Calculated properties

| crystal | symmetry | case | functional | remark | result | measured |
|---|---|---|---|---|---|---|
| Nb₂ZnN | #63 | - | r²SCAN | - | formation energy per atom -0.72 eV/atom | - |
| Ti3GeSi5 | C2 | (201) surface | r²SCAN | on (201), next to Si and Ti | r2SCAN N₂(g) dissociative chemisorption barrier 0.11 eV; r2SCAN activation energy for dissociation of adsorbed N₂ 0.77 eV; r²SCAN co-adsorption energy of adjacent N₂ fragments -1.38 eV | - |
| HfTa2C2 | R-3m | dilute Cu solute | r²SCAN | - | dissolution energy of copper 3.15 eV; copper solution energy E_sol at saturation 3.23 eV; change in supercell volume due to one Cu atom 9.7 Å^3; change in heat of solution ΔH_sol on going from the elemental reference to saturation 0.07 eV | - |
| BeHPO4·H2O | P1 | - | HSE | - | calculated band gap E_g 7.46 eV | - |
| Li2MgGeSe4 | I-4 | - | HSE | - | calculated band gap E_g 3.03 eV | - |
| 1T-ZrS₂ | - | - | DD-r2SCANH with spin-orbit coupling | - | calculated band gap E_g 1.86 eV | band gap 1.68 eV (1T octahedral layered) |
| Rb₂PdH₄ | #136 | - | r²SCAN | - | formation energy per atom -0.34 eV/atom | - |
| CuTe₂ | #164 | - | r2SCAN+D4 | - | volume per atom 23.3 Å3/atom | - |